- CaTb2Se4 [P2/m]: HSE06 (remark: 4f levels left out) calculated smallest direct gap 1.84 eV
- Ag2MgSiTe4 [I-4]: HSE06 calculated smallest direct gap 1.75 eV, calculated SOC-corrected band gap 1.53 eV
- barium palladium hafnium oxide BaPdHf7O16 [P1]: r2SCAN0 calculated smallest direct gap 4.26 eV, density 9.33 g cm⁻³, signed distance to the hull of all other phases (positive above) 112 meV/atom
- RbMgBO3 [P213]: HSE06 calculated smallest direct gap 6.34 eV, calculated SOC-corrected band gap 6.19 eV
- Sn2GeO6 [P42/mnm]: HSE06 calculated smallest direct gap 3.02 eV
- lutetium scandium indium oxide Lu6ScIn5O18 [Cm]: r2SCANh calculated smallest direct gap 3.57 eV, density 8.11 g cm⁻³, signed distance to the hull of all other phases (positive above) 33 meV/atom
- lanthanum telluride LaTe2 [C2/m]: HSE06 calculated smallest direct gap 1.82 eV
- calcium zirconium oxide Ca3Zr2O7 [Cmcm]: HSE06 calculated smallest direct gap 5.04 eV
- thallium bismuth chloride Tl3BiCl6 [P4_2/m]: HSE06 calculated smallest direct gap 3.69 eV
- hexagonal delafossite YCuO2: HSE06 calculated smallest direct gap 4.07 eV, calculated SOC-corrected band gap 3.95 eV, density 5.00 g cm⁻³, signed distance to the hull of all other phases (positive above) -16 meV/atom; vs measured: YCuO2 (phase not stated): optical gap = 3.5 eV
- Au2GeSe2S [Cmc21]: HSE06+D3 calculated smallest direct gap 0.62 eV, calculated SOC-corrected band gap 0.31 eV, density 7.97 g cm⁻³, signed distance to the hull of all other phases (positive above) 153 meV/atom
- In3SiCN3 [Pm]: HSE06 calculated smallest direct gap 1.88 eV, density 6.41 g cm⁻³, signed distance to the hull of all other phases (positive above) 330 meV/atom
- copper zinc aluminum telluride CuZn2AlTe4 [I-42m]: HSE06+D3 calculated smallest direct gap 2.41 eV, calculated SOC-corrected band gap 2.16 eV, density 5.64 g cm⁻³, signed distance to the hull of all other phases (positive above) 1 meV/atom
- Ag2BeSnS4 [I-42m]: HSE06 calculated smallest direct gap 1.51 eV, density 4.62 g cm⁻³, signed distance to the hull of all other phases (positive above) 35 meV/atom
- La3SiO2N3 [Fmm2]: HSE06 calculated smallest direct gap 2.51 eV, calculated SOC-corrected band gap 2.45 eV
- thallium zinc tin sulfide Tl2ZnSnS4 [I-42m]: HSE06 calculated smallest direct gap 1.27 eV, calculated SOC-corrected band gap 1.05 eV
- rubidium tin arsenide RbSn3As3 [Pnma]: HSE06 calculated smallest direct gap 1.19 eV
- PbSb2O6-type CaSb2O6 [P-31m]: HSE06 calculated smallest direct gap 5.08 eV, calculated SOC-corrected band gap 4.79 eV; vs measured: band gap = 3.6 eV (layered structure)
- InAl2As3 [Cc]: HSE06 calculated smallest direct gap 1.98 eV
- SrAl2Te2Se2 [Cccm]: HSE06 calculated smallest direct gap 3.32 eV
- chalcopyrite BeSnAs2 [I-42d]: HSE06 calculated smallest direct gap 1.54 eV, calculated SOC-corrected band gap 1.21 eV
- chalcopyrite ZnSnAs2 [I-42d]: HSEsol calculated smallest direct gap 0.73 eV, density 5.60 g cm⁻³, signed distance to the hull of all other phases (positive above) -84 meV/atom; vs measured: band gap = 0.7 eV (polycrystal, thermal gap from Arrhenius slope of high-temperature conductivity), density = 5.53 g/cm³ (chalcopyrite, pycnometric)
- SrTi(PO4)2 [C2/c]: HSE06 calculated smallest direct gap 4.56 eV
- MgZn4Se5 [P3m1]: HSE06 calculated smallest direct gap 2.56 eV, calculated SOC-corrected band gap 2.42 eV